Simulation summary

Compound	Space group	Method	Remark	Result	experiment
Ag3Al4	R3m	MACE-MPA-0 (machine-learned potential)	-	c44 28.55 GPa	-
Ga3Al5As4Sb4	P3m1	PET-OMat-S (machine-learned potential)	-	c44 26.11 GPa	-
HfZrN2	P-6m2	PET-MAD-S 1.6 (machine-learned potential)	-	c44 148.4 GPa; Poisson's ratio from the Hill-averaged bulk and shear moduli 0.194	-
ordered Hg0.8Zn0.2Te	I-4m2	GGA-PBE	doubtful	c44 19.74 GPa; Poisson's ratio from the Hill-averaged bulk and shear moduli 0.330; longitudinal sound velocity vl (polycrystalline) 2.760 km/s; vt (polycrystal) 1.391 km/s; Debye temperature (elastic) 141.5 K	-
LuGaO3	R3c	GGA-PBE	-	c44 58.52 GPa; highest zone-center phonon frequency of the computed cell 610.0 cm⁻¹; Poisson's ratio from the Hill-averaged bulk and shear moduli 0.299; longitudinal sound velocity vl (polycrystalline) 5.172 km/s; vt (polycrystal) 2.770 km/s; Debye temperature (elastic) 405.4 K	-
wurtzite indium mononitride	P6_3mc	r²SCAN	-	c44 50.38 GPa; Poisson's ratio from the Hill-averaged bulk and shear moduli 0.322; longitudinal sound velocity vl (polycrystalline) 5.598 km/s; vt (polycrystal) 2.872 km/s; Debye temperature (elastic) 383.3 K	Debye temperature = 660 K (calorimetric, fit over narrow temperature range, heat capacity Debye fit); InN (P63mc): C44 = 55 GPa (film, grazing-incidence inelastic x-ray scattering)
TaSiC2	P6_3mc	PET-OMat-S (machine-learned potential)	-	c44 56.92 GPa	-
CrZrN2	P4/mmm	MACE-MPA-0 (machine-learned potential)	-	c44 72.83 GPa	-
Ga2Al2Sb3As	R3m	GGA-PBE	-	c44 27.49 GPa; highest zone-center phonon frequency of the computed cell 320.9 cm⁻¹; Poisson's ratio from the Hill-averaged bulk and shear moduli 0.246; HV (empirical estimate) 4.624 GPa; longitudinal sound velocity vl (polycrystalline) 4.440 km/s; vt (polycrystal) 2.575 km/s	-
ordered Si1.5Ge0.5C	I-4m2	SevenNet-l3i5 (machine-learned potential)	doubtful: it relaxed to a cell whose proportions differ from the given one's by over 8%	c44 45.65 GPa	-
ordered Hf0.2Ti0.8N	R-3m	PET-OMAD-S (machine-learned potential)	-	c44 196.4 GPa; Poisson's ratio from the Hill-averaged bulk and shear moduli 0.249	-
ThMn2Ge2	I4/mmm	SevenNet-l3i5 (machine-learned potential)	-	c44 44.85 GPa; Poisson's ratio from the Hill-averaged bulk and shear moduli 0.319	-